DFT results

With r2SCAN+U, we obtain for triclinic MgMn4O8 in P-1 a magnetic moment of 0.00 μB/atom.
Calculations on cubic Cs2NaFeF6 in Fm-3m (transition: Néel) with r2SCAN linear response yield a Curie-Weiss temperature by linear response of -4 K.
Calculations on K2YCuSb2 in P-4m2 with r²SCAN yield a density of 4.11 g/cm³ and a cohesive energy of 3.16 eV/atom.
Calculations on tetragonal LiMnAlAs2 in P-4m2 with r²SCAN yield a calculated band gap of 1.51 eV.
With HSE, we obtain for tetragonal NaBiCd2F8 in I4/mmm a calculated least direct gap of 6.09 eV.
Calculations on U4FeSi3 in I4/mcm (temperature: 1600) with PET-OMat yield a difference between the largest and the smallest expansion along the cell's axes, from 300 K to 1600 K, in dynamics under a universal potential of 5.0 10⁻⁶/K.
Calculations on tetragonal BaZn2Bi2 in I4/mmm (non-spin-polarized) with r²SCAN yield a density of 7.74 g/cm³, a cohesive energy of 2.36 eV/atom and a states at Fermi level of 0.078 per eV per atom.
Calculations on TcRhGeAs in P21/m with r²SCAN yield a density of 9.49 g/cm³, a cohesive energy of 4.96 eV/atom and a states at Fermi level of 0.615 per eV per atom.
With HSE, we obtain for hexagonal RbKO in P-62m a calculated band gap of 3.43 eV.
Calculations on Th2N2Te in I4/mmm with GGA-PBE yield a volume of 22.2 Å³/atom. In the lab, it shows a volume of 21.81 Å³/atom (diffraction).
With GGA-PBE, we obtain for Tl2ThCl6 in Fd-3m a magnetic moment of 0.00 μB/atom.
With r²SCAN, we obtain for trigonal Li3Al3O2(CN2)4 in P-3m1 a density of 2.64 g/cm³, an energy above competing phases of 96 meV/atom and a cohesive energy of 5.52 eV/atom.
With GW (G0W0@HSE06), we obtain for orthorhombic K2PdI3Cl in Amm2 a calculated band gap of 2.98 eV.
With r²SCAN, we obtain for tetragonal U3ZrN4Te2 in P4/mmm a magnetic moment of 0.60 μB/atom.
With r2SCANh, we obtain for orthorhombic SrZnOS in I212121 a calculated least direct gap of 3.50 eV, a density of 4.40 g/cm³ and an energy above competing phases of 252 meV/atom.
With PBE0, we obtain for rhombohedral KPbF3 in R-3 a magnetic moment of 0.00 μB/atom.
With r²SCAN, we obtain for rhombohedral MgMnF6 in R-3 a formation energy of -3.13 eV/atom.
Calculations on monoclinic CsAg2F5 in C2/c with r²SCAN yield an energy above competing phases of 34 meV/atom.
With r²SCAN, we obtain for cubic Ca2Si a volume of 30.6 Å³/atom.
With GGA-PBE, we obtain for orthorhombic KBi2CuS4 in Cmc21 a volume of 25.6 Å³/atom. When it is measured, the volume is 24.71 Å³/atom (diffraction).
Calculations on Cs2KAlAs2 in Ibam (gap: HSE06, wavelength: 589, thickness: 500) with r2SCAN+rVV10 with independent particles and HSE06's gap yield an electronic permittivity by independent particles of 6.37.
With HSE06+D3, we obtain for 1T-Gd2CBr2 a formation energy of -1.42 eV/atom.
With r2SCAN+rVV10, we obtain for hexagonal CsDyS2 in P63/mmc (remark: 4f moments left out) a magnetic moment of 0.00 μB/atom.
Calculations on orthorhombic GdPt2Ga5 in Immm with r²SCAN yield a volume of 17.9 Å³/atom.
Calculations on BaAgP in P63/mmc with HSEsol yield a calculated band gap of 0.63 eV.
With r2SCAN+U, we obtain for monoclinic Ag3Ni2F7 in Cm a density of 6.27 g/cm³ and an energy above competing phases of 12 meV/atom.
Calculations on hexagonal Tb(OH)3 in P63/m with r²SCAN yield a formation energy of -2.12 eV/atom.
With HSE, we obtain for monoclinic Ba5PbP2 in C2/c a calculated least direct gap of 0.55 eV.
Calculations on monoclinic TlSbTeSe in P21/m with HSE yield a calculated band gap of 0.65 eV.
Calculations on tetragonal VCr2Si6 in I4/mmm with GGA-PBE yield a shear modulus of 156 GPa and a Young's modulus of 366 GPa.
With r2SCAN+rVV10, we obtain for tetragonal V4Se4S5I4 in P4/nmm a volume of 28.1 Å³/atom.
Calculations on rhombohedral Ba4Lu2Ti2O11 in R-3m with HSE yield a magnetic moment of 0.00 μB/atom.